trigonal Te (P3221, No. 154) by DFT (LDA) (remark: without LO-TO splitting) → maximum zone-center phonon frequency (no LO-TO splitting) 126 cm-1 [measured: highest zone-centre phonon = 142 cm⁻¹ (crystalline tellurium, Raman scattering)]
rhombohedral ordered Sn0.5Ge0.25Si0.25 (R3m, No. 160), under 1 GPa by GFN1-xTB (tight binding) (remark: without LO-TO splitting) → maximum zone-center phonon frequency (no LO-TO splitting) 397 cm-1
hcp Mg by PET-OMAD-S (machine-learned potential) (remark: without LO-TO splitting) → maximum zone-center phonon frequency (no LO-TO splitting) 251 cm-1 [measured: highest zone-centre phonon = 7.23 THz (hcp, 290 K, Γ3+ mode, from force-constant fit to measured phonon data)]
rhombohedral NaAgNb2O6 (R3, No. 146) by SevenNet-l3i5 (machine-learned potential) (remark: without LO-TO splitting) → maximum zone-center phonon frequency (no LO-TO splitting) 869 cm-1
orthorhombic Ru2AsTe (Pmm2, No. 25) by DFT (LDA) (remark: without LO-TO splitting) → maximum zone-center phonon frequency (no LO-TO splitting) 278 cm-1
ordered W0.5Mo0.5Se2, ultrathin sheet, uniaxial strain εyy = +1.5%, y in-plane and ⊥ shortest lattice vector by DFT-PBE (remark: without LO-TO splitting) → maximum zone-center phonon frequency (no LO-TO splitting) 329 cm-1
SnGe5N8 (Pm) by PET-OMAD-S (machine-learned potential) (remark: without LO-TO splitting) → maximum zone-center phonon frequency (no LO-TO splitting) 901 cm-1
trigonal In4Te2SeS (P3m1, No. 156), (0001)-plane biaxial strain: -3%, cell clamped out of plane by PBE+D3(BJ) (remark: without LO-TO splitting) → maximum zone-center phonon frequency (no LO-TO splitting) 251 cm-1
tetragonal CaPbTi2O6 (I4mm, No. 107) by DFT-PBE (remark: without LO-TO splitting) → maximum zone-center phonon frequency (no LO-TO splitting) 800 cm-1
δ-TiH2 (Fm-3m) by PET-OMAD-S (machine-learned potential) (remark: without LO-TO splitting) → maximum zone-center phonon frequency (no LO-TO splitting) 1328 cm-1
orthorhombic ordered Hf0.5Zr0.5O2 (Cmmm, No. 65), -3% biaxial strain parallel to (001) by DFT-PBEsol (remark: without LO-TO splitting) → maximum zone-center phonon frequency (no LO-TO splitting) 838 cm-1
CuZn2O3 (P3m1) by MACE-MPA-0 (machine-learned potential) (remark: without LO-TO splitting) → maximum zone-center phonon frequency (no LO-TO splitting) 461 cm-1
orthorhombic ordered Sn0.5Ge0.5O2 (Cmmm, No. 65) by PBE+D3(BJ) (remark: without LO-TO splitting) → maximum zone-center phonon frequency (no LO-TO splitting) 777 cm-1
monoclinic HfGeSi2O8 (C2/m, No. 12) by SevenNet-0 (machine-learned potential) (remark: without LO-TO splitting) → maximum zone-center phonon frequency (no LO-TO splitting) 867 cm-1
tetragonal Zr2PtCu (P4/mmm, No. 123) by SevenNet-l3i5 (machine-learned potential) (remark: without LO-TO splitting) → maximum zone-center phonon frequency (no LO-TO splitting) 218 cm-1
rhombohedral PbTiO3 (R32, No. 155) by DFT-PBE (remark: without LO-TO splitting) → maximum zone-center phonon frequency (no LO-TO splitting) 682 cm-1 [measured: PbTiO3 (tetragonal perovskite, P4mm): highest zone-centre phonon = 626.8 cm⁻¹ (ceramic, 300 K, unpolarised Raman)]
cubic Mo3ZnN (Pm-3m, No. 221) by PET-OMat-S (machine-learned potential) (remark: without LO-TO splitting) → maximum zone-center phonon frequency (no LO-TO splitting) 618 cm-1
ScInAlN3 (I4mm) by PET-MAD-S 1.6+D3(BJ) (machine-learned potential) (remark: without LO-TO splitting) → maximum zone-center phonon frequency (no LO-TO splitting) 740 cm-1
Mn2NiCo (Pmm2) by PET-OMat-S (machine-learned potential) (remark: without LO-TO splitting) → maximum zone-center phonon frequency (no LO-TO splitting) 293 cm-1
trigonal In2AlAs2Sb (P3m1, No. 156), under 6 GPa by DFT-PBEsol (remark: without LO-TO splitting) → maximum zone-center phonon frequency (no LO-TO splitting) 370 cm-1
wurtzite GaN (P63mc, No. 186) by SevenNet-0 (machine-learned potential) (remark: without LO-TO splitting) → maximum zone-center phonon frequency (no LO-TO splitting) 633 cm-1 [measured: highest zone-centre phonon = 692 cm⁻¹ (300 K, inelastic x-ray scattering)]
rhombohedral AgBiSe2 (R-3m, No. 166), ε_[11-20] = +2.4%, uniaxial by MACE-MPA-0 (machine-learned potential) (remark: without LO-TO splitting) → maximum zone-center phonon frequency (no LO-TO splitting) 146 cm-1
orthorhombic AgCuO4 (Imma, No. 74) by MACE-MPA-0 (machine-learned potential) (remark: without LO-TO splitting) → maximum zone-center phonon frequency (no LO-TO splitting) 575 cm-1
orthorhombic ordered Si0.125Ge0.875 (Pmm2, No. 25), under +2.25% shear between [100] and [010] by GFN1-xTB (tight binding) (remark: without LO-TO splitting) → maximum zone-center phonon frequency (no LO-TO splitting) 310 cm-1